Nb3W2Mo2 (Fmm2); DFT-r2SCAN; cell length a: 3.203 Å; cell length b: 4.540 Å; unit-cell parameter c: 32.10 Å; ρ: 11.93 g/cm^3; average nearest-neighbour interatomic distance: 2.743 Å; minimum first-shell distance around Nb: 2.778 Å
CoNiSi4 (R-3m, no. 166), ε_biax = +2% in the (0001) plane; DFT-PBEsol; cell length a: 3.845 Å; unit-cell parameter c: 18.26 Å; ρ: 4.900 g/cm^3; average nearest-neighbour interatomic distance: 2.301 Å; minimum first-shell distance around Si: 2.270 Å; largest Si–ligand distance in the first coordination shell: 2.718 Å
CuGaAl (Pmmm, no. 47); DFT-PBEsol; cell length a: 2.885 Å; cell length b: 4.066 Å; unit-cell parameter c: 4.102 Å; ρ: 5.530 g/cm^3; average nearest-neighbour interatomic distance: 2.498 Å
InGa2As3 (P3m1, no. 156); DFT-PBEsol; cell length a: 4.105 Å; unit-cell parameter c: 10.09 Å; ρ: 5.401 g/cm^3; average nearest-neighbour interatomic distance: 2.479 Å
Fe2OS (C2/m, no. 12); DFT-PBEsol; cell length a: 6.017 Å; cell length b: 2.993 Å; unit-cell parameter c: 5.310 Å; ρ: 5.819 g/cm^3; average nearest-neighbour interatomic distance: 2.168 Å; interaxial angle β in the conventional cell: 107.6 °
Ni4SiO7 (P63, no. 173); PBE+U; cell length a: 7.720 Å; unit-cell parameter c: 4.728 Å
ordered Sc0.5Al0.5N (P3m1, no. 156); DFT-PBE; cell length a: 3.340 Å; unit-cell parameter c: 5.210 Å; ρ: 3.298 g/cm^3; average nearest-neighbour interatomic distance: 1.953 Å
TaMoS3Te (P3m1); PBE+D3(BJ); cell length a: 3.225 Å; unit-cell parameter c: 12.70 Å; ρ: 7.269 g/cm^3; average nearest-neighbour interatomic distance: 2.499 Å
ordered Ga0.75Al0.25 (I4/mmm, no. 139); DFT-PBE; cell length a: 4.200 Å; unit-cell parameter c: 8.295 Å; ρ: 5.360 g/cm^3; average nearest-neighbour interatomic distance: 2.951 Å; minimum first-shell distance around Al: 2.951 Å; largest Al–ligand distance in the first coordination shell: 2.970 Å
B2 cobalt aluminide (Pm-3m, no. 221), external pressure of 6 GPa; DFT-PBE; cell length a: 2.821 Å; ρ: 6.352 g/cm^3; average nearest-neighbour interatomic distance: 2.443 Å; minimum first-shell distance around Co: 2.443 Å; largest Co–ligand distance in the first coordination shell: 2.443 Å; volumetric strain: -3.080 % [experimental value: CoAl (CsCl type, Pm-3m) at ambient pressure: a = 2.85 Å; CoAl (Pm-3m) at ambient pressure: density 6.04 g/cm³]
ordered W0.75Mo0.25Te2 (Pm, no. 6); PBE+D3(BJ); cell length a: 6.281 Å; cell length b: 3.487 Å; unit-cell parameter c: 13.47 Å; ρ: 9.388 g/cm^3; average nearest-neighbour interatomic distance: 2.742 Å; interaxial angle β in the conventional cell: 90.05 °
LaCuCr3O8 (P3m1); PBE+U; cell length a: 5.993 Å; unit-cell parameter c: 5.255 Å
LiLaV3O8 (P3, no. 143); PBE+U; cell length a: 5.976 Å; unit-cell parameter c: 5.171 Å
Hf4CN3 (Cmmm, no. 65); DFT-r2SCAN; cell length a: 6.434 Å; cell length b: 9.085 Å; unit-cell parameter c: 3.209 Å; ρ: 13.60 g/cm^3; average nearest-neighbour interatomic distance: 2.259 Å; minimum first-shell distance around Hf: 2.245 Å
tetragonal barium tetrafluorostannate, under uniaxial strain of +1% in the [110] direction; PBE+D3(BJ); cell length a: 4.415 Å; unit-cell parameter c: 10.83 Å; ρ: 5.223 g/cm^3; average nearest-neighbour interatomic distance: 2.344 Å; minimum first-shell distance around F: 2.093 Å; largest F–ligand distance in the first coordination shell: 2.641 Å [experimental value: unstrained BaSnF4 (P4/nmm): a = 4.356 Å (powder, X-ray diffraction); unstrained BaSnF4 (tetragonal, P4/nmm): density 5.15 g/cm³ (X-ray density)]
ordered Ga1.5Al0.5O3 (R3, no. 146), ε_biax = +0.8% in the (0001) plane; DFT-r2SCAN; cell length a: 4.970 Å; unit-cell parameter c: 13.25 Å; ρ: 5.837 g/cm^3; average nearest-neighbour interatomic distance: 1.911 Å; minimum first-shell distance around Ga: 1.925 Å; largest Ga–ligand distance in the first coordination shell: 2.096 Å
VAsCl (P3m1, no. 156); PBE+D3(BJ); cell length a: 3.181 Å; unit-cell parameter c: 17.82 Å; ρ: 5.145 g/cm^3; average nearest-neighbour interatomic distance: 2.420 Å; minimum first-shell distance around V: 2.380 Å; largest V–ligand distance in the first coordination shell: 2.512 Å
calcium phosphide (Ca3P2) (P-3m1, no. 164); DFT-PBEsol; cell length a: 4.710 Å; unit-cell parameter c: 6.581 Å; ρ: 2.393 g/cm^3; average nearest-neighbour interatomic distance: 2.864 Å; minimum first-shell distance around Ca: 2.808 Å; largest Ca–ligand distance in the first coordination shell: 3.474 Å [experimental value: Ca3P2 (trigonal, R3m): density 2.51 g/cm³]
Ti2Si2MoC5 (R3m, no. 160); DFT-PBE; cell length a: 3.188 Å; unit-cell parameter c: 41.04 Å; ρ: 4.247 g/cm^3; average nearest-neighbour interatomic distance: 1.952 Å; minimum first-shell distance around Si: 1.880 Å; largest Si–ligand distance in the first coordination shell: 1.944 Å
GeSiP2 (Cm), +3% biaxial strain in the (010) plane; DFT-PBEsol; cell length a: 6.709 Å; cell length b: 3.422 Å; unit-cell parameter c: 6.731 Å; ρ: 3.880 g/cm^3; average nearest-neighbour interatomic distance: 2.379 Å; minimum first-shell distance around Si: 2.347 Å
chalcopyrite LiInSe2 (I-42d); DFT-r2SCAN; cell length a: 5.987 Å; unit-cell parameter c: 11.73 Å; ρ: 4.417 g/cm^3; average nearest-neighbour interatomic distance: 2.563 Å [experimental value: a = 5.807, c = 11.81 Å (powder); LiInSe2 (orthorhombic, Pna21): density 4.47 g/cm³]
rhombohedral BiAlO3, under uniaxial strain of -2.4% in the [0001] direction; DFT-PBEsol; cell length a: 5.392 Å; unit-cell parameter c: 12.98 Å; ρ: 8.659 g/cm^3; average nearest-neighbour interatomic distance: 1.980 Å; minimum first-shell distance around O: 1.887 Å; largest O–ligand distance in the first coordination shell: 1.953 Å [experimental value: unstrained BiAlO3 (perovskite, R3c): density 8.201 g/cm³ (from unit-cell volume); unstrained BiAlO3 (trigonal, R3c): a = 5.375, c = 13.393 Å]
Au3In2Sn3 (Pm, no. 6), ε_biax = -3.6% in the (010) plane; DFT-PBE; cell length a: 6.584 Å; cell length b: 4.211 Å; unit-cell parameter c: 7.337 Å; ρ: 9.866 g/cm^3; average nearest-neighbour interatomic distance: 2.856 Å; minimum first-shell distance around Sn: 2.838 Å
Mg2ZnO3 (Pmmm, no. 47); DFT-PBEsol; cell length a: 2.996 Å; cell length b: 4.229 Å; unit-cell parameter c: 8.978 Å; ρ: 4.729 g/cm^3; average nearest-neighbour interatomic distance: 2.108 Å; minimum first-shell distance around O: 2.090 Å
CoPd3Si4 (Pm, no. 6), external pressure of 8 GPa; DFT-PBE; cell length a: 5.466 Å; cell length b: 3.291 Å; unit-cell parameter c: 6.032 Å; ρ: 7.509 g/cm^3; average nearest-neighbour interatomic distance: 2.350 Å
Ba2SnO4 (Pnma), at 6 GPa; DFT-PBEsol; cell length a: 7.598 Å; cell length b: 5.914 Å; unit-cell parameter c: 10.52 Å; ρ: 6.426 g/cm^3; average nearest-neighbour interatomic distance: 2.093 Å; average Sn-site bond length (4 nearest neighbors): 1.941 Å [experimental value: Ba2SnO4 (I4/mmm): density 6.4 g/cm³ (nanostructure, experimental, nanocrystalline powder, hydrostatic in toluene)]
TiVO4 (I-4m2), -1% uniaxial strain along [001]; DFT-PBE; cell length a: 3.780 Å; unit-cell parameter c: 9.467 Å; ρ: 3.996 g/cm^3; average nearest-neighbour interatomic distance: 1.930 Å; minimum first-shell distance around V: 1.923 Å; largest V–ligand distance in the first coordination shell: 1.945 Å
CaHf2O5 (Cmcm, no. 63), ε_biax = +1.5% in the (001) plane; DFT-r2SCAN; cell length a: 4.001 Å; cell length b: 10.86 Å; unit-cell parameter c: 10.78 Å; ρ: 6.763 g/cm^3; average nearest-neighbour interatomic distance: 2.061 Å; minimum first-shell distance around Hf: 1.982 Å
Pb2TiTaO6 (P4/mmm, no. 123); DFT-PBE; cell length a: 4.033 Å; unit-cell parameter c: 8.091 Å; ρ: 9.326 g/cm^3; average nearest-neighbour interatomic distance: 2.157 Å; minimum first-shell distance around Ti: 2.017 Å; largest Ti–ligand distance in the first coordination shell: 2.033 Å
Hf2VC3 (P2/m); DFT-r2SCAN; cell length a: 5.491 Å; cell length b: 3.185 Å; unit-cell parameter c: 7.767 Å; ρ: 10.86 g/cm^3; average nearest-neighbour interatomic distance: 2.217 Å; interaxial angle β in the conventional cell: 90.18 °
Zr3CN (R-3, no. 148), ε_biax = -1% in the (0001) plane; DFT-PBEsol; cell length a: 5.595 Å; unit-cell parameter c: 15.91 Å; ρ: 6.924 g/cm^3; average nearest-neighbour interatomic distance: 2.258 Å; minimum first-shell distance around C: 2.266 Å; largest C–ligand distance in the first coordination shell: 2.306 Å
HfSnS2Se2 (P3m1, no. 156), under uniaxial strain of -1.5% in the [11-20] direction; r2SCAN+D3(BJ); cell length a: 3.711 Å; unit-cell parameter c: 12.29 Å; ρ: 5.937 g/cm^3; average nearest-neighbour interatomic distance: 2.593 Å; minimum first-shell distance around Hf: 2.540 Å; largest Hf–ligand distance in the first coordination shell: 2.677 Å